First-principles data

sodium oxalate (space group P-1) by r2SCAN+rVV10 → formation energy -1.67 eV per atom [measured: Na2C2O4 (P21/c): formation enthalpy = -1323 kJ/mol (powder, 298.15 K, solution calorimetry)]
Rb8Hg4InVSi2Te16 (space group P-42m) by r2SCAN+rVV10 → formation energy -0.68 eV per atom
MgCdSi2As4 (space group I-4), H_i defect by the study of a defect (r2SCAN+rVV10, against HSE06's band edges) → defect's formation energy in mid-gap, under the growth that favours it 1.74 eV
platinum rhodium selenide (Pt3Rh4Se13) (space group P3) by r2SCAN+rVV10 → volume 20.0 Å³ per atom